Task: estimate the GGA-PBE result for L12 PdAu3 (Pm-3m).
Answer: volume 17.4 A^3/atom

Q: What does PET-OMat-S (machine-learned potential) give for SnSi2 (I4/mmm, no. 139)?
A: The volume is 19.8 A^3/atom.

Q: What does GFN1-xTB (tight binding) give for Sn2Ge3 (Cm) (+1.5% biaxial strain in the (001) plane)?
A: The volume is 27.7 A^3/atom.

Task: estimate the GGA-PBEsol result for Bi4PO4I (C2/m, no. 12) (biaxially strained by +2% in the (010) plane).
Answer: volume 19.8 A^3/atom

Q: What does rigid-ion Morse (force field) give for Ba4Ti3O10 (Cmce, no. 64) (remark: doubtful)?
A: The volume is 13.9 A^3/atom.

Task: estimate the PET-OMAD-S (machine-learned potential) result for WMoO6 (Cmm2, no. 35) (uniaxial [001] strain of -3%).
Answer: volume 13.9 A^3/atom

Q: What does MACE-MPA-0 (machine-learned potential) give for PtCu3 (P-6m2, no. 187)?
A: The volume is 13.2 A^3/atom.

Q: What does GGA-PBE give for Ni5Zn2Al3 (P4/mmm, no. 123) (biaxially strained by -1% in the (100) plane)?
A: The volume is 12.1 A^3/atom.

Task: estimate the GGA-PBEsol result for Li5NCl2 (R-3m, no. 166).
Answer: volume 13.3 A^3/atom

Task: estimate the GGA-PBE result for TiTaNbC3 (P3m1, no. 156).
Answer: volume 10.9 A^3/atom

Task: estimate the MACE-MPA-0 (machine-learned potential) result for half-Heusler HfCoBi.
Answer: volume 19.9 A^3/atom

Q: What does Stillinger-Weber (force field) give for CdZnSe2 (R3m, no. 160) (biaxially strained by +2% in the (0001) plane)?
A: The volume is 25.7 A^3/atom.

Task: estimate the GGA-PBEsol result for CSi3 (P3m1) (+1% biaxial strain in the (0001) plane).
Answer: volume 14.8 A^3/atom

Q: What does DFT-LDA give for SnMgO2 (P4mm, no. 99) (at 3 GPa)?
A: The volume is 15.2 A^3/atom.

Q: What does DFT-LDA give for alpha-molybdenum(IV) telluride (uniaxial [1-100] strain of +3.6%)?
A: The volume is 24.5 A^3/atom.
Measurements on unstrained MoTe2 (P63/mmc) find a volume of 24.96 Å³/atom (diffraction).

Q: What does GGA-PBEsol give for YLuO3 (P3m1, no. 156)?
A: The volume is 12.7 A^3/atom.